[HSE06@PBE] HfZrO4 (HZO) in #88: calculated direct band gap = 6.358 eV
[GW (G₀W₀@PBEsol)] MgZnO2 in R-3m: calculated direct band gap = 4.609 eV; vs measured: MgZnO2 (alloy, P63mc): band gap = 4.5 eV (film)
[HSE06@PBE] GeC in P3m1, -3% biaxial strain in the (0001) plane: calculated direct band gap = 4.307 eV
[DFT-LDA] Bi2SbTe3 in P3m1, -1% biaxial strain in the (0001) plane (remark: doubtful: the k-points may have missed a band edge, or a crossing of bands): calculated direct band gap = 0.243 eV
[DFT (PBEsol)] ZnGaAlO4 in #74, -1.2% (001) biaxial strain: calculated direct band gap = 3.262 eV
[r2SCANh] NaBaCeSbO6 in #216, ε_[111] = -1.5%, uniaxial: calculated direct band gap = 3.427 eV
[HSE06@PBE] GaAl2InO6 in Cm, +2% biaxial strain in the (001) plane: calculated direct band gap = 3.688 eV
[GW (G₀W₀@PBE)] c-boron phosphide, ε_[111] = -1.5%, uniaxial: calculated direct band gap = 4.133 eV; vs measured: BP (F-43m): smallest direct gap = 4.25 eV (film, photo- and electroreflectance)
[WC] Pb4SSe3 in Pmm2: calculated direct band gap = 0.229 eV
[HSE06@PBE] columbite-type stannic oxide: calculated direct band gap = 3.068 eV; vs measured: SnO2 (Pbcn): band gap = 3.74 eV (film, optical transmission)
[DFT (PBEsol)] SrCaAsI in Pmm2, on the lattice of SrCaPI: calculated direct band gap = 1.042 eV
[DFT (PBE)] K2ClI in #123, in the unit cell of Tl2ClI: calculated direct band gap = 4.192 eV
[DFT-LDA] CdZn2S3 in #156, in the unit cell of MgZn2S3: calculated direct band gap = 1.372 eV
[GW (G₀W₀@LDA)] Rb2PdC2 in #164, +1.5% (0001) biaxial strain: calculated direct band gap = 2.347 eV; vs measured: unstrained Rb2PdC2 (P-3m1): smallest direct gap = 2.77 eV (powder, diffuse reflectance)
[DFT-LDA] Sn2SSe3 in #164, -0.5% (0001) biaxial strain: calculated direct band gap = 0.849 eV
[BLYP] In5P4As in #160: calculated direct band gap = 0.245 eV
[HSE06@PBE] YLuGa2O6 in I-42m: calculated direct band gap = 5.482 eV
[r2SCAN0] half-Heusler ZrCoBi: calculated direct band gap = 3.338 eV
[DFT (PBEsol)] BaAgTeF in P4/nmm: calculated direct band gap = 1.569 eV
[HSE06@PBE] GeSi5N8 in #82, +0.75% (100) biaxial strain: calculated direct band gap = 5.137 eV
[DFT (r2SCAN)] Pb6SnSe7 in #139: calculated direct band gap = 0.391 eV
[DFT-LDA] 2H-silicon carbide in #186, sheared by +2.25% between the [1-100] and [0001] axes: calculated direct band gap = 3.876 eV; vs measured: unstrained SiC (cubic, F-43m): smallest direct gap = 6.0 eV (300 K)
[DFT (r2SCAN)] FeB2 (iron diboride) in #62, (010) plane strained biaxially by +2%, remaining dimensions unchanged: calculated direct band gap = 0.698 eV
[TPSS] Ga2AlAs3 in #115: calculated direct band gap = 0.986 eV
[HSE06+D4] alpha-silicon nitride: calculated direct band gap = 6.170 eV; vs measured: optical gap = 5.6 eV (powder, diffuse reflectance edge)
[GW (G₀W₀@PBEsol)] hexagonal boron nitride, -1.2% (0001) biaxial strain: calculated direct band gap = 5.249 eV; vs measured: BN (hexagonal (layered), P63/mmc): smallest direct gap = 6.42 eV (film, 300 K, photocurrent excitation spectroscopy)
[PBE0@PBE] In2GaAlO6 in #146, sheared by +1.5% between the [11-20] and [1-100] axes: calculated direct band gap = 4.626 eV
[PBE+D3(BJ)] CuInGeSe4 in #82, +1% (001) biaxial strain: calculated direct band gap = 0.545 eV
[PBEsol+D3(BJ)] InSb3Te6 in #8, sheared by +5.4% between the [001] and [010] axes (remark: doubtful: the gap is so narrow that the bands may be crossed or inverted): calculated direct band gap = 0.554 eV
[hybrid DFT (HSE06)] Ti2SnO6 in C222, on the lattice of Ti2GeO6: calculated direct band gap = 5.379 eV
[HSE06@PBE] SnPtS4 in #156, ε_[11-20] = -1.6%, uniaxial (remark: doubtful: the k-points may have missed a band edge, or a crossing of bands): calculated direct band gap = 2.139 eV
[DFT-LDA] WMo3S4Te4 in #6: calculated direct band gap = 0.985 eV